hafnium titanium selenide HfTi$_2$Se$_6$ in P-31m, freestanding sheet, 2-layer slab; r2SCAN+D3(BJ); E$_{vac}$ − E$_{VBM}$ 5.46 eV
CaRuFeSi2 in I-4m2, Mo substituting for Fe, 1 in 5; HSEsol; electronic DOS in a window of about ±0.4 eV centered on the Fermi energy 0.440 states/eV per atom
intermetallic Ir$_3$CuZn$_4$(100) in I4/mmm, 10.5-Å-thick slab; PBEsol; electronic DOS in a window of about ±0.2 eV centered on the Fermi energy 0.452 states/eV per atom
tungsten molybdenum chromium carbide W$_4$Mo$_3$CrC$_8$ in Amm2, neutral Mo vacancy defect (Vac$_\text{Mo}$) (site 2 of 3), relative to the pure elements, supercell of 32 atoms; PET-OMat-S (machine-learned potential); E$_{form}$ 5.85 eV
WMoSe2Te2 in C2/m; SevenNet-l3i5+D3(BJ) (machine-learned potential); formation energy from the elements -0.39 eV atom⁻¹
intermetallic ScAg$_8$(110) in I4/mmm, 6.1-Å-thick slab; PBEsol; electron work function 4.42 eV
Zn2Ge3O8 in C2/m, (100) surface, 14.4 Å film; HSE06; theoretical lowest direct bandgap 4.454 eV
indium aluminum nitride In$_2$Al$_3$N$_5$ in C2, (100)-oriented surface, 10.9-Å-thick slab; r2SCAN+D3(BJ); E$_{vac}$ − E$_{VBM}$ 4.09 eV
Br$_2$Cl$_4$KMgSb in C2; HSE06; theoretical band gap E$_g$ 4.06 eV
AlAs$_4$GaIn$_3$P in C2; PBEsol (remark: doubtful: the gap is so narrow that the bands may be inverted); effective mass of electrons 0.03 mₑ
intermetallic Ag$_7$Cu(100) in Cmmm, 19.4-Å-thick slab; PBEsol; electron work function 4.38 eV
intermetallic VPd$_2$(100) in Immm, 4.0-Å-thick slab; PBEsol+SOC; electronic DOS in a window of about ±0.2 eV centered on the Fermi energy 1.241 states/eV per atom; largest local magnetic moment (spin contribution) 1.309 μB; maximum absolute site-resolved orbital moment m$_{orb}$ 0.045 μB
Pd$_{2}$ErSi$_{2}$(100) in No. 139, slab thickness = 4.1 Å; PBEsol; net spin moment 0.50 Bohr magnetons per atom
scandium hafnium germanide Sc$_2$HfGe$_2$ in P4/mbm, (100)-oriented surface, 10.7-Å-thick slab; HSE06; electronic DOS in a window of about ±0.2 eV centered on the Fermi energy 0.799 states/eV per atom
intermetallic BaAu$_2$InBi in I-4m2, Cd on the In site (Cd$_\text{In}$), 1 in every 5 substituted; r²SCAN; substitution energy 0.15 eV
Y3RhPd2In2Sn in Amm2, (010) surface, 19.7 Å film; HSE12s (remark: doubtful: it includes the strain energy of another functional's geometry); surface energy 1.38 J/m²
magnesium gold arsenide MgAu$_5$As in P4/mmm, neutral As vacancy defect (Vac$_\text{As}$), relative to the pure elements, supercell of 28 atoms; MACE-MPA-0 (machine-learned potential); E$_{form}$ 0.24 eV
BaMgPF in P4/nmm, (100) surface, 8.6 Å film; r²SCAN; theoretical band gap E$_g$ 1.72 eV
Mn4ZnN3 in P63/mmc, Al substituting for Zn, 25% Al; rev-vdW-DF2; electronic DOS in a window of about ±0.4 eV centered on the Fermi energy 0.641 states/eV per atom; degree of spin polarisation around E$_F$ -26.80 %; net μ$_{spin}$ per cell 31.93 μB; largest local magnetic moment (spin contribution) 2.324 μB
hafnium vanadium oxide HfVO$_4$ in P2$_1$/c, (001)-oriented surface, 14.6-Å-thick slab; r²SCAN; E$_{vac}$ − E$_{VBM}$ 4.85 eV
intermetallic IrNi$_8$ in I4/mmm, neutral Ir on the Ni site (Ir$_\text{Ni}$) (next to 1 Ir and 11 Ni), 27-atom simulation cell; PBEsol (remark: doubtful); net μ$_{spin}$ per cell 15.86 μB
Cu$_3$SSe$_3$Ta in R3m; r²SCAN; mean atomic volume 22.3 Å3/atom
wolframite-type ScNbO4 in P2/c; LC-ωPBE; theoretical maximum gap around the Fermi energy 10.82 eV; theoretical energy gap between occupied and unoccupied states 10.82 eV [measured: band gap = 4.8 eV (monoclinic wolframite-type, powder, UV-vis diffuse reflectance)]
intermetallic TaCoCuAl in F-43m; PBEsol; G$_{VRH}$ 59.39 GPa; Hill Young's modulus E$_H$ 162.4 GPa; second-order elastic constant C$_{11}$ 241.5 GPa; second-order elastic constant C$_{12}$ 184.8 GPa; second-order elastic constant C$_{44}$ 96.94 GPa; VRH Poisson's ratio 0.367